Formula  Symmetry  System  Method  Remark  Result  lab value
Mn$_{3}$Pt$_{12}$Ga  No. 123  -  mTASK  doubtful  total magnetic moment per cell 13.81 Bohr magnetons  -
YbPdPb  No. 189  (10$\bar{1}$0)-oriented surface, film thickness 13.5 Å  r²SCAN  -  average nearest-neighbor distance 2.884 Å; separation of the film's two opposite outermost atomic planes 11.90 Å; minimum interatomic distance 2.813 Å  -
Ga3Al2InSb3As3  P1  -  DFT-LDA  doubtful: it includes the strain energy of another functional's geometry  ΔH$_{mix}$ relative to GaInSbAs (Pmm2) and GaAlSbAs (Pmm2) 0.876 meV per atom  -
Ti$_{4}$WCo$_{3}$  No. 123  (110)-oriented surface, film thickness 8.5 Å  GGA-PBEsol  -  electronic DOS in a window of about ±0.2 eV centered on the Fermi energy 0.979 states/eV per atom  -
AgBr$_{3}$  No. 166  (11$\bar{2}$0)-oriented surface, film thickness 6.3 Å  GGA-PBEsol  -  surface energy 0.1 J m⁻²  -
SrRu$_{2}$Ge$_{2}$  No. 139  -  vdW-DF3-opt2  -  electronic DOS in a window of about ±0.4 eV centered on the Fermi energy 0.506 states/eV per atom  -
AuIn  No. 194  substitutional mercury impurity at the indium site, 1-in-16 replacement  GAM  -  electronic DOS in a window of about ±0.4 eV centered on the Fermi energy 0.422 states/eV per atom  -
MgTi2Ir2  -  (101) film, about 11 Å thick (on the ordered crystal's own axes), with Ru for the outermost Ir  HSE  -  electronic DOS in a window of about ±0.2 eV centered on the Fermi energy 0.424 states/eV per atom  -
Hf$_{3}$S$_{2}$SeTe$_{3}$  -  neutral selenium-on-tellurium antisite defect in a sheet, 36-site supercell  r²SCAN  -  ionisation energy 5.1 eV  -
KCrSeTe  No. 160  -  r2SCAN+rVV10  -  largest on-site spin moment 3.216 Bohr magnetons  -
SnPt$_{3}$Se$_{8}$  No. 12  neutral fluorine interstitial defect, 24-site supercell  r2SCAN+rVV10  -  maximum displacement of a host atom from its unrelaxed position 0.359 Å  -
Na4AlGa3P4H4  Cm  -  PET-MAD-S 1.6+D3(BJ) (machine-learned potential)  -  bulk modulus 43 GPa  -
AuCoS$_{2}$  No. 166  (10$\bar{1}$0)-oriented surface, film thickness 5.7 Å  PBEsol+DMFT  -  calculated bandgap 0.0 eV  -
L12 PdCu$_{3}$  -  substitutional indium impurity at the palladium site, 1-in-8 replacement  PET-OMat-S (machine-learned potential)  -  substitution energy E$_{sub}$ 0.5 eV  -
CaCu$_{2}$Pd$_{2}$Zn$_{2}$  No. 44  -  r²SCAN  -  formation energy -0.4 eV/atom  -
Zn$_{5}$STe$_{4}$  No. 44  -  HSE  -  calculated bandgap 1.9 eV  -
Mg2CdZn2Se5  I-4m2  (100) surface, 8.2 Å film  r2SCAN-L  -  ionisation energy 5.9 eV  -
Y$_{8}$As$_{4}$PSe$_{3}$  No. 166  neutral selenium-on-arsenic antisite defect (site 2 of 2), 32-site supercell  r2SCAN+D3(BJ)-ATM  -  electronic DOS in a window of about ±0.4 eV centered on the Fermi energy 0.304 states/eV per atom  -
NaMg2InSe4  I-42m  (100) surface, 6.2 Å film  GGA-PBEsol  -  conduction band minimum below the vacuum level 4.0 eV  -
infinite-layer SrCuO$_{2}$  -  substitutional magnesium impurity at the strontium site, 1-in-8 replacement  r²SCAN  -  lattice parameter along the a axis 3.885 Å; length of lattice vector c 3.393 Å; average bond length at the dopant site (8 nearest neighbors) 2.425 Å; relative change in volume per atom -2.628 %  -
MgHg$_{3}$STe$_{3}$  No. 6  -  MACE-MPA-0 (machine-learned potential)  -  formation energy -0.4 eV/atom  -
cementite (Fe$_{3}$C)  -  -  GGA-PBEsol  -  average volume per atom 9 Å^3/atom  volume 9.68 Å³/atom (200 K, diffraction)
Cu$_{5}$In  No. 189  substitutional lead impurity at the indium site, 1-in-6 replacement  r²SCAN  -  lattice parameter along the a axis 4.633 Å; length of lattice vector c 4.251 Å; average bond length at the dopant site (12 nearest neighbors) 2.734 Å; relative change in volume per atom 1.164 %  -
SnGe$_{3}$CSi$_{7}$  No. 8  -  GGA-PBEsol  -  electronic DOS in a window of about ±0.4 eV centered on the Fermi energy 0.131 states/eV per atom; ΔH$_{mix}$ relative to SnGe$_{4}$Si$_{7}$ (Cm) and SnC$_{4}$Si$_{7}$ (Cm) 80.50 meV per atom  -